compound  symmetry  system  functional  calculated energy band gap [eV]  expt.
NaNbO3  R3m  +0.75% biaxial strain in the (0001) plane  HSE06  3.82  NaNbO3 (Pbcm): optical gap 3.5 eV (at an unstated temperature, by electron energy-loss spectroscopy, on a polycrystal)
wurtzite SiGe  -  +1% [1-100] uniaxial strain  LDA  0.29  Si0.5Ge0.5 (alloy, amorphous): optical gap 1.45 eV (film, hydrogenated a-Si,Ge:H, about 50 at.% Ge, glow discharge, Tauc plot)
ZrGeO<sub>4</sub>  #119  +1.5% isotropic strain within the (110) plane  HSE06@PBE  4.52  -
BaSnTi<sub>2</sub>O<sub>6</sub>  #123  -  GW (G0W0@PBE)  2.72  -